Within r2SCAN+rVV10, orthorhombic BiSn2Se2I3 (Cmc21) is found to have a calculated density of 6.08 g/cm3, an energy relative to competing phases of 19 meV per atom and an E_coh per atom of 2.89 eV per atom.
cubic Tl3TaS4 (P-43m) was studied in HSEsol, where its volume per atom equals 55 Å³/atom. In experiments on Tl3TaS4 (I-43m), the volume is 28.20 Å³/atom (diffraction).
Within r²SCAN, Cr2MnFe2B2 (Amm2) is found to have a ΔHf of -0.2 eV per atom.
Within PBE, orthorhombic Sr4MnO5 (Pmmm) is found to have a max. atomic moment of 2.42 Bohr magnetons, a magnetisation μ0M of 0.00 T, a spin polarization ratio at the Fermi energy (absolute value) of 0.0 % and an energy gain of the FM state over the most stable alternative spin configuration of -78 meV per magnetic atom.
hexagonal Ce3MnBi5 (P63/mcm) was studied in r²SCAN, where its calculated bandgap equals 0.0 eV.
Within r²SCAN, tetragonal AuPb3 (I-42m) is found to have a calculated density of 12.36 g/cm3, an energy relative to competing phases of -3 meV per atom, an E_coh per atom of 3.03 eV per atom and a density of states at the Fermi energy of 0.45 per eV per atom. In experiments on it, the density is 12.8 g/cm³ (tetragonal).
tetragonal TmNi4B4 (P42/n) was studied in PBE, where its bulk modulus K equals 194 GPa.
tetragonal CsNa2MnS4 (I-42m) was studied in PBE, where its calculated density equals 2.64 g/cm3 and its E_coh per atom equals 3.24 eV per atom.
cubic VIrSi (F-43m) was studied in r²SCAN, where its calculated bandgap equals 0.5 eV.
trigonal Zr3Ta5V16 (P3m1) was studied in r²SCAN, where its net spin moment equals 0.0 μB per atom.
Within r²SCAN, orthorhombic SrRh3Si2 (Imma) is found to have a net spin moment of 0.0 μB per atom.
NaCaP (P-62m) was studied in r2SCANh, where its ΔHf equals -1.0 eV per atom.
Within PBE, KNi2TeO6 (P21) is found to have a volume per atom of 15 Å³/atom.
monoclinic Zr2CoP (P21/m) was studied in r²SCAN, where its ΔHf equals -1.0 eV per atom.
SrMn2N2 (P-3m1) was studied in r2SCAN linear response, where its spin-wave velocity vsw from linear-response theory equals 45.6 km/s.
cubic LiEuCdIn (F-43m) was studied in r²SCAN, where its calculated bandgap equals 0.0 eV.
Within DD-RSH-CAM with spin-orbit coupling, chalcopyrite CdGeP2 (I-42d) is found to have a calculated bandgap of 1.8 eV. In experiments on it, the band gap is 1.8 eV.
Within PBE, tetragonal Fe2Ga9 (I4/mmm) is found to have a ΔHf of 0.0 eV per atom.
Re3SiAs6 (Fmm2) was studied in r2SCAN+rVV10, where its G equals 128 GPa and its Young's modulus (Y) equals 312 GPa.
trigonal Cu2MgS2 (P-3m1) was studied in r2SCAN+rVV10, where its calculated density equals 4.68 g/cm3, its energy relative to competing phases equals 61 meV per atom and its E_coh per atom equals 4.00 eV per atom.
rhombohedral KFeO2 (R3) was studied in r2SCAN+U, where its max. atomic moment equals 3.72 Bohr magnetons, its magnetisation μ0M equals 0.00 T and its energy gain of the FM state over the most stable alternative spin configuration equals -253 meV per magnetic atom. Experimentally, KFeO2 (Pbca) has an ordered moment of 3.91 μB (for Fe, neutron powder diffraction).
monoclinic RbAgCuF6 (C2/c) was studied in r2SCAN+rVV10, where its largest altermagnetic band splitting equals 0.14 eV, its avg. altermagnetic splitting ΔE_avg equals 0.031 eV and its energy of the lowest non-altermagnetic order relative to the lowest altermagnetic order equals 7.8 meV per magnetic atom.
Within PBE, Li2CuAs (F-43m) is found to have a volume per atom of 13 Å³/atom.
rhombohedral RbSbCl6 (R-3) was studied in PBE, where its ΔHf equals -1.1 eV per atom.
orthorhombic ScOF (Pbcm) was studied in HSE06, where its calculated direct gap Eg^dir equals 6.35 eV, its calculated density equals 3.85 g/cm3 and its energy relative to competing phases equals 15 meV per atom.
Within r²SCAN, hexagonal Li2NbO2F (P63/mmc) is found to have a ΔHf of -2.8 eV per atom.
Ca2RuO4 (Pbca) was studied in r²SCAN, where its volume per atom equals 13 Å³/atom. When it is measured, the volume is 12.69 Å³/atom (diffraction).
Within r²SCAN, CaScNi3Si4 (Amm2) is found to have a ΔHf of -0.7 eV per atom.
Within r2SCAN+U, Ti2VF9 (P2/m) is found to have a calculated bandgap of 0.4 eV.
tetragonal Rb2BaCl4 (I-42d) was studied in r2SCAN0, where its calculated direct gap Eg^dir equals 7.64 eV, its calculated density equals 3.42 g/cm3 and its energy relative to competing phases equals 8 meV per atom.
Within r²SCAN, Lu2HfO5 (P-1) is found to have a volume per atom of 13 Å³/atom.
monoclinic Cs3TlIn2 (C2/m) was studied in PBE, where its volume per atom equals 51 Å³/atom.